Ta3As5 (Pmmm)
functional: r²SCAN
lattice parameter a: 3.266 Å
unit-cell edge length b: 4.468 Å
lattice constant c: 9.348 Å
density: 11.17 g/cm^3
mean nearest-neighbour distance: 2.723 Å
d_min(Ta–first shell): 2.642 Å

Sn2Ge2SSe3 (Pm)
functional: r²SCAN+rVV10
lattice parameter a: 9.071 Å
unit-cell edge length b: 3.916 Å
lattice constant c: 11.18 Å
density: 5.450 g/cm^3
mean nearest-neighbour distance: 2.581 Å
β angle of the conventional unit cell: 90.04 °

orthorhombic platinum monogermanide, ε_biax = +0.5% in the (001) plane
functional: GGA-PBEsol
lattice parameter a: 5.769 Å
unit-cell edge length b: 3.720 Å
lattice constant c: 6.056 Å
density: 13.68 g/cm^3
mean nearest-neighbour distance: 2.489 Å
d_min(Ge–first shell): 2.489 Å
experiment: PtGe (Pnma): a = 5.719, b = 3.697, c = 6.084 Å (diffraction, on the paper's own axes)

tetragonal zirconium trialuminide
functional: GGA-PBE
lattice parameter a: 4.013 Å
lattice constant c: 17.35 Å
density: 4.092 g/cm^3
mean nearest-neighbour distance: 2.839 Å
experiment: a = 4.01, c = 17.29 Å (ZrAl3 type (D0_23)), density = 4.1 g/cm³ (tetragonal)

Sn3S4Se2, sheet
functional: GGA-PBEsol
lattice parameter a: 3.700 Å
unit-cell edge length b: 19.20 Å
mean nearest-neighbour distance: 2.600 Å
thickness between the outermost atoms: 3.110 Å

MoRu (P-3m1)
functional: GGA-PBE
lattice parameter a: 2.764 Å
lattice constant c: 9.002 Å
density: 10.99 g/cm^3
mean nearest-neighbour distance: 2.682 Å
shortest interatomic distance involving Ru: 2.682 Å

SmFe2Ni (R-3m)
functional: GGA-PBE
lattice parameter a: 5.041 Å
lattice constant c: 25.38 Å

HfNb2N3 (I4/mmm), +2% uniaxial strain along [001]
functional: GGA-PBEsol
lattice parameter a: 3.113 Å
lattice constant c: 13.61 Å
density: 10.23 g/cm^3
mean nearest-neighbour distance: 2.194 Å
d_min(N–first shell): 2.190 Å
distance from nitrogen to the furthest atom in its first coordination sphere: 2.417 Å

ThCu4Al8 (I4/mmm)
functional: GGA-PBEsol
lattice parameter a: 8.832 Å
lattice constant c: 5.111 Å
density: 5.848 g/cm^3
mean nearest-neighbour distance: 2.633 Å

Fe2PtNi9 (P4/mmm), +1% biaxial strain in the (001) plane
functional: GGA-PBEsol
lattice parameter a: 3.567 Å
lattice constant c: 10.41 Å
density: 10.47 g/cm^3
mean nearest-neighbour distance: 2.458 Å
d_min(Ni–first shell): 2.439 Å
distance from nickel to the furthest atom in its first coordination sphere: 2.560 Å

chromium tantalate (CrTaO4) (Cmmm)
functional: GGA-PBE
lattice parameter a: 6.519 Å
unit-cell edge length b: 6.640 Å
lattice constant c: 3.074 Å
density: 7.411 g/cm^3
mean nearest-neighbour distance: 1.996 Å

CoNiCu2 (P4mm), ε_biax = -1.2% in the (001) plane
functional: DFT-LDA
lattice parameter a: 2.418 Å
lattice constant c: 7.102 Å
density: 9.787 g/cm^3
mean nearest-neighbour distance: 2.401 Å
d_min(Cu–first shell): 2.418 Å
distance from copper to the furthest atom in its first coordination sphere: 2.506 Å

BiScO3 (P4mm), at 16 GPa
functional: GGA-PBEsol
lattice parameter a: 3.794 Å
lattice constant c: 4.293 Å
density: 8.112 g/cm^3
mean nearest-neighbour distance: 2.021 Å
d_min(Sc–first shell): 1.915 Å
distance from scandium to the furthest atom in its first coordination sphere: 1.981 Å

W4Se7Te (Cm), -2.4% biaxial strain in the (100) plane
functional: PBE+D3(BJ)
lattice parameter a: 26.77 Å
unit-cell edge length b: 3.228 Å
lattice constant c: 5.585 Å
density: 9.961 g/cm^3
mean nearest-neighbour distance: 2.538 Å
d_min(Te–first shell): 2.700 Å

zirconium titanate (ZrTiO4) (I-4m2)
functional: GGA-PBE
lattice parameter a: 3.919 Å
lattice constant c: 10.26 Å
density: 4.278 g/cm^3
mean nearest-neighbour distance: 1.999 Å
experiment: ZrTiO4 (orthorhombic, Pbcn): density = 5.06 g/cm³

Pt6GeSi2 (P-62m), ε_biax = +2% in the (0001) plane
functional: GGA-PBE
lattice parameter a: 6.802 Å
lattice constant c: 3.451 Å
density: 15.60 g/cm^3
mean nearest-neighbour distance: 2.462 Å
d_min(Si–first shell): 2.396 Å
distance from silicon to the furthest atom in its first coordination sphere: 2.396 Å